CsSrBr3 in No. 1, under 4 GPa pressure by GW (G0W0 from PBE) => theoretical band-gap energy 6.5 eV
Cu6ZnBi in No. 25, biaxial ε_∥ = +2%, (010) plane by DFT-LDA => theoretical band-gap energy 0.0 eV
Al2NP in No. 156 by PBE0 => theoretical band-gap energy 0.9 eV
CO2 in I-42d by r2SCANh => theoretical band-gap energy 9.6 eV
MgZnO2 in R-3m by mBJ => theoretical band-gap energy 4.1 eV; vs lab value: Mg0.5Zn0.5O (alloy): band gap 4.5 eV (film, metastable solid solution)
Sc5Ga2N7 in No. 166, biaxial ε_∥ = +1%, (0001) plane by DFT (PBE) => theoretical band-gap energy 0.6 eV
GeSnSe4, atomically thin sheet by DFT-LDA => theoretical band-gap energy 0.2 eV
C54 TiSi2 in Fddd, +1.5% biaxial strain in the (001) plane, other dimensions held by DFT (PBE) => theoretical band-gap energy 0.0 eV; vs lab value: unstrained TiSi2 (Fddd): band gap 0 eV (a metal, no gap)
SnS2, atomically thin sheet, +0.8% uniaxial strain along the shortest lattice vector by DFT (PBE) => theoretical band-gap energy 1.5 eV
Ga4NSb3 in No. 115 by DFT-LDA => theoretical band-gap energy 0.0 eV
Hg4MgSeTe4 in No. 82 by DFT (PBE) => theoretical band-gap energy 0.0 eV
WZrS4, atomically thin sheet, -0.5% in-plane uniaxial strain perpendicular to the shortest lattice vector by DFT (PBEsol) => theoretical band-gap energy 0.0 eV
WMoSeTe3 in No. 156, biaxial ε_∥ = -2%, (0001) plane by DFT-LDA => theoretical band-gap energy 0.6 eV
ReO3-type WO3, biaxial ε_∥ = +2%, (110) plane by PBE0@PBE => theoretical band-gap energy 2.7 eV; vs lab value: unstrained WO3 (P21/c): band gap 2.7 eV
SnSi4 in No. 166, +2.4% (10-10) biaxial strain, out-of-plane dimension fixed by DFT (PBE) (remark: doubtful: the gap is so narrow that the bands may be crossed or inverted) => theoretical band-gap energy 0.0 eV
TiTa2NbSi8 in No. 25 by PW91 => theoretical band-gap energy 0.0 eV
ZrTa3C4 in No. 12, biaxial ε_∥ = +1%, (001) plane by r2SCAN meta-GGA => theoretical band-gap energy 0.0 eV
GaS, sheet, +6% uniaxial strain in its plane, at right angles to a shortest lattice vector by r2SCAN meta-GGA => theoretical band-gap energy 2.4 eV
BiVO4 in No. 125, biaxial ε_∥ = +2%, (001) plane by DFT-LDA => theoretical band-gap energy 1.3 eV
Ti7NiSi8 in No. 6, biaxial ε_∥ = -2.25%, (001) plane by DFT (PBE) => theoretical band-gap energy 0.0 eV
Ga2TeSe in P-3m1, +1% biaxial strain in the (0001) plane by HSE06@PBE => theoretical band-gap energy 0.8 eV; vs lab value: GaTe0.5Se0.5 (alloy, monoclinic, C2/m): band gap 1.8 eV (nanostructure, photoluminescence)
InGaN2 in No. 156 by HSE06@PBE => theoretical band-gap energy 1.3 eV; vs lab value: In0.5Ga0.5N (alloy, wurtzite, P63mc): band gap 1.75 eV (film, 295 K, optical absorption)
GeSiAs2Cl2 in No. 5, biaxial ε_∥ = +0.75%, (001) plane by GLLB-SC => theoretical band-gap energy 1.7 eV
GeSiO4 in Cmmm, +3% uniaxial strain along [100] by GW (G0W0 from PBEsol) => theoretical band-gap energy 5.5 eV